monoclinic VTaO5 [P2/m] was studied in PBEsol, where its calculated band gap equals 1.0 eV. Within PBE+D3(BJ), an ultrathin sheet of monoclinic Mo2WS3Se3 [Cm] (2-layer) is found to have a calculated band gap of 1.1 eV. Within PBE, a tetragonal GaPSe4(100) slab [I-4] (6.0 Å slab) is found to have a calculated band gap of 1.6 eV. rock-salt NaH was studied in PBEsol+D3(BJ), where its calculated band gap equals 3.7 eV. Within PBEsol, hexagonal Ge3C [P-6m2] is found to have a calculated band gap of 0.0 eV. a rhombohedral Al2O3(11-20) slab [R-3] (7.2 Å slab) was studied in HSE06@PBE, where its calculated band gap equals 5.2 eV. Experiment gives bulk Al2O3 (phase not stated) a band gap of 8.85 eV (perpendicular orientation). a tetragonal ZrGeO4(001) slab [I4_1/a] (10.5 Å slab) was studied in HSE06, where its calculated band gap equals 5.7 eV. Within LDA, SnSi5 [P3m1] is found to have a calculated band gap of 0.0 eV. monoclinic NbTaScYO8 [P2] was studied in PBEsol, where its calculated band gap equals 3.7 eV. a rhombohedral AlSc3N4(11-20) slab [R-3m] (4.7 Å slab) was studied in SCAN, where its calculated band gap equals 0.3 eV. Within r²SCAN+rVV10, an orthorhombic Mo2WNb(010) slab [Cmm2] (4.5 Å slab) is found to have a calculated band gap of 0.0 eV. An ultrathin sheet of monoclinic BiSbTe3 [P2/m] (2-layer) was studied in HSE06, where its calculated band gap equals 0.7 eV. The (11-20) surface of InGaAlAs3 [P3m1] (4.1 Å film) was studied in HSEsol, where its calculated band gap equals 2.3 eV. Within PBEsol, β-quartz GeO2 is found to have a calculated band gap of 3.2 eV. Experimentally, GeO2 (rutile, P42/mnm) has a band gap of 4.68 eV (10 K, optical absorption). The (110) surface of delta-TiH2 [Fm-3m] (9.3 Å film) was studied in PBEsol, where its calculated band gap equals 0.0 eV. As measured, bulk TiH2 (Fm-3m) has a band gap of 0 eV (metallic, no gap). Within rVV10, a sheet of alpha-GeSe [Pnma] (3 layers) is found to have a calculated band gap of 1.0 eV. In experiments on GeSe (Pnma), the band gap is 1.26 eV (nanostructure, 4 layers, diffuse reflectance).